Within B3LYP, MgZnTe₂ in P4̄m2 is found to have a computed energy gap of 2.9 eV.
Within HSE06, CdInGaS₄ in P222 is found to have a computed energy gap of 2.6 eV. Experimentally, CdInGaS4 (phase not stated) has a band gap of 2.58 eV (single crystal, 20 K, indirect, optical absorption edge).
Within GW (G₀W₀@PBE), Al₄AsPSb₂ in Pm is found to have a computed energy gap of 1.3 eV.
MnTa2O6 in P42/mnm was studied in PBE, where its computed energy gap equals 1.0 eV.
ZrPtSe4 in P21/m was studied in HSE06, where its computed energy gap equals 1.0 eV.
Cs₂TiCl₃Br₃ in R3m was studied in PBE, where its computed energy gap equals 1.7 eV.
Within r2SCAN, B2 PdAl in Pm3̄m (pressurized to 5 GPa) is found to have a computed energy gap of 0.0 eV.
Within HSE06@PBE, Mg₄CBr₄ in I4/mmm (pressurized to 6 GPa) is found to have a computed energy gap of 2.1 eV.
NbW₃S₈ in Pmm2 (cell parameters taken from NbW₃Se₈) was studied in r2SCAN, where its computed energy gap equals 0.0 eV.
YGaAl₂N₄ in P4̄2m (under uniaxial strain of +1% in the [001] direction) was studied in HSE06@PBE, where its computed energy gap equals 3.0 eV.
Within GW (G₀W₀@PBE), 2H-WS₂ in P6₃/mmc (biaxially strained by -1.5% in the (0001) plane) is found to have a computed energy gap of 1.5 eV. In experiments on unstrained WS2 (2H, P63/mmc), the band gap is 1.4 eV (bulk, indirect).
Ga3AlN2As2 in P3m1 was studied in PBE, where its computed energy gap equals 0.0 eV.
Within optB88-vdW, SnGeSSe in P2₁/m (-1.5% biaxial strain parallel to (001), zero out-of-plane strain) is found to have a computed energy gap of 0.4 eV.
Within HSE06@PBE, LuGa₂AlO₆ in Cm is found to have a computed energy gap of 4.6 eV.
Within PBE, Fe5Rh4Co in P4/m is found to have a computed energy gap of 0.0 eV.
Within WC, AuNi₃ in R3̄m (cell parameters taken from AuCu₃) is found to have a computed energy gap of 0.0 eV.
Within HSE06@PBE, MgCdZn₂O₄ in Amm2 is found to have a computed energy gap of 2.3 eV.
Within r2SCAN, hexagonal CdSe is found to have a computed energy gap of 1.1 eV. When CdSe (P63mc) is measured, the band gap is 1.74 eV (α, 298 K).
Pb₃C₂Ge in P3m1 was studied in PBEsol+SOC, where its computed energy gap equals 0.0 eV.
SrAgBi in P6₃/mmc was studied in LDA, where its computed energy gap equals 0.0 eV.
Within PBEsol, shandite (Ni₃Pb₂S₂) (biaxially strained by +3% in the (0001) plane) is found to have a computed energy gap of 0.0 eV.
Within MS2, Sr₄ZrTi₃O₁₂ in Pmmm is found to have a computed energy gap of 2.4 eV.
Ga₂PCl in P6̄m2 was studied in rev-vdW-DF2, where its computed energy gap equals 0.9 eV.
Within r2SCAN, HfN in P6₃/mmc (under uniaxial strain of +0.8% in the [0001] direction) is found to have a computed energy gap of 0.0 eV. In the lab, unstrained HfN (Fm-3m) shows a band gap of 0 eV (a metal, no gap).
Pb2TiHfO6 in P4/mmm was studied in r2SCAN, where its computed energy gap equals 2.0 eV.
InGaPAs in P3m1 was studied in HSE06@PBE, where its computed energy gap equals 1.0 eV.
NaInO₂ in R3̄m (cell parameters taken from AgInO₂) was studied in WC, where its computed energy gap equals 1.0 eV. When unstrained NaInO2 (R-3m) is measured, the band gap is 3.9 eV (powder).
Within GW (G₀W₀@PBE), InScN₂ in P3m1 is found to have a computed energy gap of 2.1 eV.
Within LAK, BaTi₂HfO₆ in P4/mmm is found to have a computed energy gap of 0.0 eV.
ZnTe in P6₃mc (relaxed from P63mc polymorph 1) was studied in HSEsol, where its computed energy gap equals 2.1 eV. In experiments on ZnTe (F-43m), the band gap is 2.26 eV.
Within HSE06, Cd4Mn2Se3Te3 in Pm (-3.6% biaxial strain in the (001) plane) is found to have a computed energy gap of 1.2 eV.
PtIrCu₂ in R3m was studied in LAK, where its computed energy gap equals 0.0 eV.